* KNaI2 (R-3m): PET-MAD-S 1.6 (machine-learned potential) C44 11.67 GPa, ν_H 0.259, v_L (polycrystal) 2.782 km/s, aggregate shear-wave velocity V_S 1.587 km/s, elastic Debye temperature θ_D 155.8 K
* titanium tungsten nickel silicide Ti2WNiSi4 (Pm), biaxial ε_∥ = -1%, (100) plane: DFT (PBEsol) d_max from Ni to its first coordination shell 2.911 Å, perpendicular strain ε_⊥ along the (100) normal 1.344 %
* In2Ga2As3Sb (Pm): PET-MAD-S 1.6 (machine-learned potential) (remark: without LO-TO splitting) top zone-centre optical mode 238 cm-1
* Ti3VC2N2 (R-3m), ε = +1.6% along [0001], all other strain components zero: DFT (PBE) electronic density of states near the Fermi level (within about 0.2 eV) 0.416 states/eV per atom, E_strain 3.784 meV atom⁻¹, applied uniaxial stress (σ > 0 for tension) 7.990 GPa
* 21R-SiC (R3m), -0.8% biaxial strain in the (10-10) plane: PET-OMat-S (machine-learned potential) average volume per atom 10 Å3/atom; vs experiment: unstrained SiC (P3m1): volume = 10.34 Å³/atom (diffraction)
* TiAuCu2 (P4/mmm), -3% biaxial strain in the (001) plane: DFT (PBEsol) electronic density of states near the Fermi level (within about 0.2 eV) 0.752 states/eV per atom, spin polarization near E_F 20.41 %, maximum spin magnetic moment on a single atom 0.387 μ_B, E_strain 9.688 meV atom⁻¹, average in-plane stress (σ_xx + σ_yy)/2 (tensile > 0) -3.047 GPa
* tungsten molybdenum sulfide WMoS4 (P-6m2), +3.6% strain applied along the [0001] axis: PBE+D3(BJ) a 3.148 Å, c lattice constant 12.54 Å, theoretical density 6.297 g/cc, mean distance to the closest neighbouring atom 2.405 Å, minimum first-shell coordination distance d_min of W 2.409 Å, d_max from W to its first coordination shell 2.409 Å
* intermetallic FeCo2Pd (Pmmm): PET-OMat-S (machine-learned potential) average volume per atom 12 Å3/atom
* Sn6GeSi9 (R3m): PET-MAD-S 1.6 (machine-learned potential) lowest zone-centre optic mode frequency (negative when imaginary) 23.04 cm-1
* WSiAs (P4/nmm): PET-OMAD-S (machine-learned potential) average volume per atom 15 Å3/atom
* yttrium zinc gallium oxide YZnGaO4 (R3m), biaxial ε_∥ = -0.8%, (10-10) plane: DFT (PBE) average volume per atom 13 Å3/atom
* zirconium iron silicide ZrFe6Si6 (Cmmm): DFT (PBE) (remark: doubtful) d_max from Fe to its first coordination shell 2.560 Å
* Pb2SeTe (R-3m): BLYP calculated smallest direct gap 0.922 eV; vs experiment: PbSe0.5Te0.5 (alloy, Fm-3m): band gap = 0.3 eV (300 K, optical gap)
* MnGeS2 (C2/m): PET-OMat-S (machine-learned potential) average volume per atom 19 Å3/atom
* Cd2STe (P-4m2), biaxial ε_∥ = +1.5%, (110) plane: WC (remark: without LO-TO splitting) top zone-centre optical mode 231 cm-1
* intermetallic TiWAl2Co2 (Imm2): MACE-MPA-0 (machine-learned potential) formation energy per atom -0.3 eV/atom
* Sr2TiSnO6 (I4/m): SevenNet-l3i5 (machine-learned potential) average volume per atom 13 Å3/atom
* LiMn2N2F2 (Cm), biaxial ε_∥ = +0.5%, (001) plane: DFT (PBE) (remark: not the ground state) magnetic moment per atom 1.0 Bohr magnetons per atom
* HfGeSi2O8 (Immm): LAK average electron effective mass 0.39 m₀
* CuAu-I ordered InGaAs2 (P-4m2), +0.75% biaxial strain in the (001) plane: PBE+D3(BJ) E_strain 0.776 meV atom⁻¹, average in-plane stress (σ_xx + σ_yy)/2 (tensile > 0) 0.630 GPa
* magnesium zinc oxide Mg2ZnO3 (P-3m1), biaxial ε_∥ = +2.4%, (0001) plane: rigid-ion Morse (force field) E_strain 11.41 meV atom⁻¹, average in-plane stress (σ_xx + σ_yy)/2 (tensile > 0) 7.814 GPa
* mercury zinc telluride HgZnTe2 (P-4m2), biaxial ε_∥ = +1.5%, (110) plane: DFT (PBE) E_strain 1.815 meV atom⁻¹, average in-plane stress (σ_xx + σ_yy)/2 (tensile > 0) 0.637 GPa
* MgZn2O3 (Cm), +2.4% biaxial strain in the (100) plane, other dimensions held: DFT (PBEsol) E_strain 11.89 meV atom⁻¹, average in-plane stress (σ_xx + σ_yy)/2 (tensile > 0) 6.689 GPa
* Zr6CN3 (R3), (0001)-plane biaxial strain: -4.5%, cell clamped out of plane: r2SCAN meta-GGA mean distance to the closest neighbouring atom 2.209 Å, minimum first-shell coordination distance d_min of Zr 2.204 Å, d_max from Zr to its first coordination shell 2.264 Å
* Zn4S3Se (Pm), +1.5% uniaxial strain along [001]: r2SCAN meta-GGA harmonic average of the effective mass of holes over crystal directions 0.438 m₀, E_strain 1.191 meV atom⁻¹, applied uniaxial stress (σ > 0 for tension) 1.320 GPa
* potassium platinum cobalt fluoride KPtCoF5 (Imma): r2SCAN meta-GGA maximum spin magnetic moment on a single atom 2.740 μ_B
* copper manganese antimonide CuMnSb (I-4m2), (100)-plane biaxial strain: +2%, cell clamped out of plane: DFT (PBE) (remark: doubtful: the average over energy may be far from the value at the Fermi level itself, and can even change the other way) electronic density of states near the Fermi level (within about 0.4 eV) 0.360 states/eV per atom
* trigonal tellurium (P3121), -0.75% strain applied along the [11-20] axis: DFT-LDA (remark: without LO-TO splitting) top zone-centre optical mode 124 cm-1; vs experiment: unstrained Te (P3221): highest zone-centre phonon = 141 cm⁻¹ (Raman at room temperature)
* monoclinic lithium zirconate (C2/c): mBJ (remark: doubtful) harmonic average of the effective mass of holes over crystal directions 1.711 m₀
* CoFe2O4 (Fd-3m), -3% biaxial strain in the (001) plane: rigid-ion Morse (force field) average volume per atom 10 Å3/atom
* calcium tin selenide Ca3SnSe4 (Pmmm): DFT-LDA harmonic average of the effective mass of holes over crystal directions 0.232 m₀
* indium aluminum nitride InAlN2 (I-42d), (001)-plane biaxial strain: +3.6%, cell clamped out of plane: MACE-MPA-0+D3(BJ) (machine-learned potential) E_strain 32.93 meV atom⁻¹, average in-plane stress (σ_xx + σ_yy)/2 (tensile > 0) 10.52 GPa